DFT results

| crystal | symmetry | case | experiment | method | remark | result |
|---|---|---|---|---|---|---|
| tetragonal Cs3RbBa4As2Sb2 | #107 | - | - | HSE06 | - | formation energy -0.87 eV per atom |
| orthorhombic CoB(1 1 0) surface | #62 | film thickness 5.2 Å | bulk CoB (Pnma): band gap = 0 eV (a metal, no gap) | r2SCAN | - | calculated energy gap 0.00 eV |
| tetragonal Rb2CdF2Cl2 | #139 | - | - | HSE06 | - | V/N 24.4 Å³ per atom |
| trigonal Sn2Sb2Se5 | #164 | S incorporated on the Se sublattice (next to 3 Sb), x_S = 2.86% | - | HSE06 | - | calculated widest band gap in the vicinity of the Fermi level 0.376 eV; calculated HOMO-LUMO gap 0.376 eV |
| rhombohedral MgPbSe2(11-20) surface | #160 | film thickness 12.0 Å | - | r2SCAN | - | IP 4.95 eV |
| RbKC2 | Pnma | - | - | rev-vdW-DF2 | - | average electron effective mass 1.32 m_e |
| monoclinic Ta2Mo2Se7Te | #6 | neutral antisite Mo on the Ta sublattice (next to 4 Se and 2 Te), vs. pure elements, 24 atoms/cell | - | SevenNet-l3i5 (machine-learned potential) | doubtful: it includes the strain energy of another functional's geometry | E_form 0.29 eV |
| orthorhombic CdHg3Te4 | #31 | - | - | Stillinger-Weber (force field) | - | V/N 33.8 Å³ per atom |
| triclinic SrLaO | #2 | - | - | r2SCAN | - | lattice parameter along the a axis 4.160 angstrom; b lattice parameter 8.235 angstrom; lattice parameter c 13.47 angstrom |
| Ga | Cmcm | (110) surface, 15.7 Å film | - | SOGGA | - | average DOS within approximately ±0.4 eV of the Fermi level 0.379 states/eV per atom |
| monoclinic In6NAs5 | #8 | neutral In vacancy (site 2 of 4), vs. pure elements, 36 atoms/cell | - | r2SCAN+SOC | doubtful: it includes the strain energy of another functional's geometry | E_form 3.61 eV |
| hexagonal NbTe2 | #194 | free-standing 2D crystal, thickness 1 layer | bulk NbTe2 (C2/m): band gap = 0 eV (a metal, no gap) | rVV10 | - | calculated energy gap 0.00 eV |
| tetragonal TiNi2Si2 | #139 | neutral Ni vacancy, vs. pure elements, 25 atoms/cell | - | PBEsol | - | E_form 1.24 eV |
| tetragonal Ti2Ag(1 0 1) surface | #139 | film thickness 5.6 Å | - | r2SCAN | - | E_surf 1.98 J/m^2 |
| CuAg5Al9 | C2 | - | - | PBEsol | - | calculated energy gap 0.00 eV |
| orthorhombic CdHg3ZnSe5 | #44 | - | - | PET-MAD-S 1.6 (machine-learned potential) | without LO-TO splitting | highest-frequency Γ mode without LO–TO splitting 200 cm-1 |